[revPBE+D3] ytterbium orthophosphate (I4₁/amd): enthalpy of formation = -2.69 eV per atom; vs experiment: formation enthalpy -1937 kJ/mol (powder, 298 K, oxide-melt drop solution calorimetry)
[revPBE] Bi₃(TeO₆)(BO₃) (P6₃): a = 9.064 Å, lattice constant c = 5.969 Å; vs experiment: a = 8.751, c = 5.898 Å (293 K, diffraction)
[r2SCAN] rock-salt RbI (Fm-3m): aggregate shear modulus = 5.52 GPa, C11 = 27.5 GPa, C12 = 2.7 GPa, C13 = 2.7 GPa, C33 = 27.5 GPa; vs experiment: shear modulus 4.9 GPa (polycrystal, 298 K), C11 25.73 GPa (300 K), C12 3.75 GPa (rock salt, single crystal)
[r²SCANh] tetragonal Nb₅Ge₃: volume per atom = 16.6 Å³ per atom